{"formula": "scandium sesquiselenide (Sc2Se3)", "sg": "P-31c, No. 163", "case": "neutral point defect V_Sc (site 2 of 3), 40-atom cell, Se-rich", "xc": "OFR2", "remark": "doubtful: it includes the strain energy of another functional's geometry", "energy of formation [eV]": 2.33}
{"formula": "TeSO4", "sg": "Cc, No. 9", "case": "point defect Cl_O (site 2 of 4), 1 in 16", "xc": "r²SCAN", "net spin magnetization integrated over the cell [μB]": 1, "highest spin magnetic moment among all atomic sites [μB]": 0.184}
{"formula": "ScZrSnC", "sg": "P63mc, No. 186", "case": "(11-20)-oriented surface, 8.3 Å film", "xc": "r2SCAN+SOC", "density of electronic states g(E) within roughly 0.2 eV on either side of the Fermi level [states/eV per atom]": 0.532}
{"formula": "Y3Rh2Sn", "case": "(101) surface slab, about 10 Å thick (on the ordered crystal's own axes), with Co for the outermost Rh", "xc": "BLYP", "density of electronic states g(E) within roughly 0.2 eV on either side of the Fermi level [states/eV per atom]": 0.671}
{"formula": "AgTaN2", "sg": "I-42d, No. 122", "xc": "GGA-PBEsol", "electron band mass [m_0]": 0.40}
{"formula": "In2PbF4", "case": "neutral Pb-on-In antisite in a sheet, 28-atom cell", "xc": "HSE06", "remark": "doubtful", "calculated widest band gap in the vicinity of the Fermi level [eV]": 2.123, "net spin magnetization integrated over the cell [μB]": 1}
{"formula": "InGa2BAs4", "sg": "R3m, No. 160", "case": "(11-20)-oriented surface, 5.9 Å film", "xc": "r2SCAN+D3(BJ)", "E_vac − E_VBM [eV]": 4.78}
{"formula": "InGaSeTe", "sg": "P3m1, No. 156", "case": "ultrathin sheet, 2 layers", "xc": "TASK", "remark": "doubtful", "CBM depth below vacuum [eV]": 4.35}
{"formula": "NaAg11Sb4O16", "sg": "P2, No. 3", "xc": "HISS", "remark": "doubtful: it includes the strain energy of another functional's geometry", "energy of mixing ΔE_mix (reference states: Ag3SbO4 and Na3SbO4, both in space group P4122) [meV/atom]": -0.467}
{"formula": "CdHgS2", "sg": "I-42d, No. 122", "xc": "Stillinger-Weber (force field)", "volume [Å3/atom]": 25.0}
{"formula": "Hf2Ni4ZnIn", "sg": "P-3m1, No. 164", "case": "(10-10)-oriented surface, 7.2 Å film", "xc": "MACE-MPA-0 (machine-learned potential)", "specific surface energy [J/m^2]": 2.00}
{"formula": "FeCo2S4", "sg": "I41/amd, No. 141", "case": "neutral point defect V_S, 28-atom cell", "xc": "LDA", "density of electronic states g(E) within roughly 0.4 eV on either side of the Fermi level [states/eV per atom]": 0.861, "DOS spin polarization near E_F [%]": -22.33, "net spin magnetization integrated over the cell [μB]": 9.101, "highest spin magnetic moment among all atomic sites [μB]": 2.974}
{"formula": "MgHgZn2S4", "sg": "R3m, No. 160", "case": "(11-20)-oriented surface, 9.8 Å film", "xc": "HSEsol", "remark": "doubtful: it includes the strain energy of another functional's geometry", "specific surface energy [J/m^2]": 0.41}
{"formula": "TiVO3", "sg": "R3c, No. 161", "case": "neutral point defect Vac_O, 40-atom cell", "xc": "r²SCAN", "average outward displacement of the defect's nearest neighbors [Å]": -0.034, "largest host-atom relaxation distance [Å]": 0.113}
{"formula": "Y3Sc2AlPN5", "sg": "P1, No. 1", "case": "middle pair", "xc": "PET-OMat-S (machine-learned potential)", "E_int of the pair (< 0 for attraction) [eV]": 0.097}
{"formula": "CoOsF6", "sg": "R-3, No. 148", "case": "(11-20)-oriented surface, 5.2 Å film", "xc": "LDA+U", "CBM depth below vacuum [eV]": 6.80}
{"formula": "CaPd4Al6", "sg": "P-6m2, No. 187", "case": "neutral point defect V_Al (12-fold site), 33-atom cell", "xc": "r²SCAN", "density of electronic states g(E) within roughly 0.4 eV on either side of the Fermi level [states/eV per atom]": 0.360}
{"formula": "A15 Nb3Au", "case": "point defect Sc_Nb, 1 in 24", "xc": "AM05", "remark": "doubtful: it includes the strain energy of another functional's geometry", "substitution energy E_sub [eV]": -0.41}
{"formula": "NaLi2Nb3Rh3In3", "sg": "Imm2, No. 44", "xc": "r2SCAN+SOC", "volume [Å3/atom]": 16.2}
{"formula": "ScInS2", "sg": "R-3m, No. 166", "case": "point defect Cd_In, 1 in 7", "xc": "HLE16", "calculated energy separation between the highest filled and lowest empty states [eV]": 0.143}
{"formula": "Hf2WTiO8", "sg": "C2, No. 5", "case": "point defect N_O (next to 2 Hf and 1 W), 1 in 24", "xc": "rMS-RPBEl", "density of electronic states g(E) within roughly 0.4 eV on either side of the Fermi level [states/eV per atom]": 0.287, "DOS spin polarization near E_F [%]": 45.63, "net spin magnetization integrated over the cell [μB]": 3.023, "highest spin magnetic moment among all atomic sites [μB]": 1.066}
{"formula": "Zr3Sn", "sg": "Pm-3m, No. 221", "xc": "HSE06", "calculated E_gap [eV]": 0.00, "measured": "Zr3Sn (A15, Pm-3n): band gap = 0 eV (a metal, no gap)"}
{"formula": "TaZn8", "sg": "I4/mmm, No. 139", "case": "(100)-oriented surface, 8.2 Å film", "xc": "WC", "remark": "doubtful: it includes the strain energy of another functional's geometry", "specific surface energy [J/m^2]": 1.54}
{"formula": "YCuTe2", "sg": "P2/m, No. 10", "case": "point defect Ag_Cu, 12.5% Ag", "xc": "DD-r2SCANH", "calculated widest band gap in the vicinity of the Fermi level [eV]": 1.065, "calculated energy separation between the highest filled and lowest empty states [eV]": 1.065, "measured": "undoped YCuTe2 (low-temperature trigonal, P-3m1): band gap = 0.6 eV (ceramic)"}